First-principles data

formula  space group  case  experiment  theory  calculated min. direct gap [eV]
thortveitite-type indium germanate  -  under uniaxial strain of +1% in the [001] direction, other dimensions fixed  unstrained In2Ge2O7 (C2/m): band gap 4.43 eV  PBE+D3(BJ)  1.625
TlGaTe2  -  sheet  -  PBE+D3  0.536
O5SiZn3  #129  -  -  PBEsol+D3(BJ)  1.816
silver bromide  -  2D slab  -  DFT-HSE06  3.088
CdSSeZn  #160  +0.5% isotropic strain within the (0001) plane  Cd0.5Zn0.5S0.5Se0.5 (wurtzite, P63mc): band gap 2.43 eV (film, 300 K, optical transmission)  HSE06@PBE  1.538
zinc-blende cadmium sulfide  -  P = 3 GPa  CdS (zincblende, F-43m) at ambient pressure: band gap 2.4 eV (300 K, direct)  PBE0  2.699
cristobalite-like boron phosphate  -  -3% isotropic strain within the (001) plane  -  GLLB-SC  11.77
AgI3K2  #164  -  -  HSE06@PBE  3.613
aluminum monoxycarbide  #187  P = 3 GPa  -  GW (G0W0 from PBE)  3.377
BiLi2NbO6  #146  -  -  HSE06@PBE  3.026
MoS2Se2W  #156  +4.5% isotropic strain within the (0001) plane  MoS2Se2W (alloy, P63/mmc): optical gap 1.74 eV (nanostructure, UV-Vis absorbance)  GFN1-xTB (tight binding)  0.884
ilmenite-type lithium niobate  #148  -  LiNbO3 (R3c): smallest direct gap 4.0 eV (single crystal, 298 K, direct transition)  HSE06@PBE  5.926
O10Ta3V  #6  P = 10 GPa  -  r2SCANh  2.853
CdO3Zn2  #44  -  -  PBE+D4  0.147
MoSe4Te4W3  #25  +2% strain applied along the [001] axis  -  DFT-PBEsol  0.774
Be2Zn2STe3  Cm  +2% biaxial strain in the (001) plane  -  HSE06@PBE  2.054